Compound & Space group & Case & Theory & Average volume per atom [Å^3/atom] & lab value \\
\hline
orthorhombic intermetallic HfMnZn & Ama2 & - & PET-OMat-S (machine-learned potential) & 15.1 & - \\
Ti3Zr3C4 & P3m1 & - & MACE-MPA-0 (machine-learned potential) & 14.3 & - \\
rhombohedral bismuth nickel gallium oxide BiNi2GaO6 & R3 & - & PBE+U & 11.3 & - \\
orthorhombic intermetallic MnFe2 & Fmmm & under biaxial strain of -3% in the (001) plane & PBEsol & 10.3 & - \\
tetragonal WO3 & P4/ncc & at 4 GPa & vdW-DF-C09 & 12.8 & WO3 (P4/ncc) at ambient pressure: volume = 13.74 Å³/atom (diffraction) \\
cubic SrZrO3 & - & - & PBEsol & 14.1 & SrZrO3 (Pnma): volume = 13.79 Å³/atom (diffraction) \\
monoclinic aluminum indium nitride AlInN2 & C2/m & - & PBEsol & 10.5 & - \\
hexagonal Mn3FeSiO7 & P63 & - & PBE+U & 11.7 & - \\
hexagonal cesium beryllium nickel fluoride CsBe3NiF9 & P-6c2 & - & PBE+U & 14.3 & - \\
rhombohedral AgInAsI & R3m & - & LDA & 29.8 & - \\
monoclinic SnSiO4 & P2 & - & SevenNet-l3i5+D3(BJ) (machine-learned potential) & 13.9 & - \\
orthorhombic scandium lead tantalum oxide ScPb2TaO6 & Pmm2 & under biaxial strain of -1% in the (001) plane & MACE-MPA-0 (machine-learned potential) & 14.2 & - \\
monoclinic CdAlS2Cl & P2/m & - & LDA & 21.6 & - \\
monoclinic molybdenum carbide Mo6C5 & C2/m & uniaxial strain ∥ [100]: +1% & SevenNet-0 (machine-learned potential) & 11.4 & - \\
trigonal vanadium tungsten molybdenum sulfide VW2MoS8 & P3m1 & pressurized to 1.5 GPa & PBE+D3(BJ) & 16.7 & - \\
trigonal Ga2AlN2As & P3m1 & uniaxial strain ∥ [11-20]: +1.2% & PBE & 14.9 & - \\
Ru2GeSi & P21/m & - & PBE & 14.4 & - \\
rhombohedral indium gallium aluminum nitride In3GaAlN5 & R3m & - & PBEsol & 13.6 & - \\
monoclinic intermetallic Zn2PbBi & Pm & - & PBE & 24.4 & - \\
monoclinic Ti2Re2Se7Te & Pm & - & PBE+D3(BJ) & 20.7 & - \\
cubic CsRbTeI6 & F-43m & - & LDA & 41.2 & - \\
tetragonal tin lead germanide SnPbGe2 & P-4m2 & - & LDA & 28.3 & - \\
tetragonal Li2BiSbO6 & P4/m & pressurized to 6 GPa & PBE & 11.9 & - \\
cubic intermetallic InBi & F-43m & - & PET-OMat-S (machine-learned potential) & 40.4 & InBi (P4/nmm): volume = 29.88 Å³/atom (diffraction) \\